Computed values

* KLaTi2O6 in P4/mmm, neutral La vacancy, 40-atom cell: r2SCAN meta-GGA largest spin moment on one atom 0.219 μB
* EuAu5 in P6/mmm, No. 191: r2SCAN meta-GGA largest spin moment on one atom 6.521 μB; vs measured: ordered moment 7 μB (single crystal, for Eu, 2 K, saturation magnetisation)
* alpha-Al2O3, tungsten dopant on an aluminum site (W_Al), 1 in every 16 substituted: DFT (PBE) (remark: doubtful) largest spin moment on one atom 2.232 μB
* cubic Sr2NiWO6: r2SCAN meta-GGA largest spin moment on one atom 1.688 μB; vs measured: Sr2NiWO6 (I4/m): ordered moment 1.9 μB (for Ni, give or take 0.2, at 1.5 K, by neutron diffraction, on a powder)
* MgMn2Te3 in P-3m1, No. 164: DFT (PBE) largest spin moment on one atom 4.309 μB
* SbSeI in Pnma, No. 62, bismuth dopant on a selenium site (Bi_Se), 1 in every 8 substituted: PBE+D3(BJ) largest spin moment on one atom 0.135 μB
* ordered Ge1.5Si1.5N4 in C2, No. 5, oxygen dopant on a nitrogen site (O_N) (site 1 of 4), 6.25% O doping: DFT (PBEsol) largest spin moment on one atom 0.319 μB
* hexagonal Gd2O3: r2SCAN+rVV10 largest spin moment on one atom 6.751 μB
* MnBi2Te4 in R-3m, No. 166: DFT-LDA largest spin moment on one atom 4.581 μB; vs measured: ordered moment 4.04 μB (for Mn, 10 K, neutron powder diffraction)
* B1 RbBr, neutral bromine vacancy (V_Br), 32 atoms/cell: r2SCAN meta-GGA largest spin moment on one atom 0.010 μB
* Cs2TiPCl in P-6m2, No. 187: HSE06 hybrid DFT largest spin moment on one atom 1.304 μB
* wurtzite InN in P63mc, Ge substituting for N, 1 in 18: r2SCAN+D3(BJ)-ATM largest spin moment on one atom 0.194 μB
* wurtzite AlN, carbon dopant on a nitrogen site (C_N), 12.5% C-doped, under -0.5% (0001) epitaxial strain: DFT (PBEsol) largest spin moment on one atom 0.312 μB
* Ta, (111)-oriented film, ≈10 Å thick, Ta → Fe substitution at the outermost Ta sites: DFT (PBE) (remark: doubtful) largest spin moment on one atom 1.665 μB
* molysite (FeCl3) in R-3, sheet, 1 layer: r2SCAN+rVV10 (remark: not the ground state) largest spin moment on one atom 3.997 μB
* Ta2C, (10-10) film, about 8 Å thick, with V for the outermost Ta: DFT (PBEsol) (remark: doubtful: differences from other cells or methods may come from unequal k-meshes, smearings or other settings) largest spin moment on one atom 0.802 μB
* FeVO4 in Cmcm: HSE06 hybrid DFT (remark: not the ground state) largest spin moment on one atom 4.243 μB; vs measured: FeVO4 (P-1): ordered moment 4.51 μB (for Fe, the largest of three sites, along the ellipse's major axis, at 2 K, by neutron diffraction)
* HfGeTe4 in Cmc2_1, No. 36, neutral germanium interstitial (Ge_i), 36 atoms/cell: HSE06 hybrid DFT largest spin moment on one atom 0.160 μB
* La2TiBiO6 in R3, No. 146: r2SCAN meta-GGA largest spin moment on one atom 0.111 μB
* CoC2N2S2 in C2/m, No. 12, free-standing 2D crystal, 1-layer: HSEsol largest spin moment on one atom 0.889 μB
* ordered Hf0.75Zr0.25O2 in Pmm2, No. 25, nitrogen dopant on an oxygen site (N_O) (site 2 of 6), 3.12% N doping: DFT (PBEsol) (remark: doubtful) largest spin moment on one atom 0.466 μB
* H2CoO2 in C2/m, No. 12: r2SCAN+rVV10 largest spin moment on one atom 2.597 μB
* Si2CO6 in C2, No. 5, aluminum dopant on a carbon site (Al_C), 1 in every 4 substituted: DFT (PBEsol) largest spin moment on one atom 0.114 μB
* Sr2LaRuO6 in R-3, No. 148, calcium dopant on a lanthanum site (Ca_La), 1 in every 4 substituted: DFT (PBE) (remark: not the ground state) largest spin moment on one atom 1.735 μB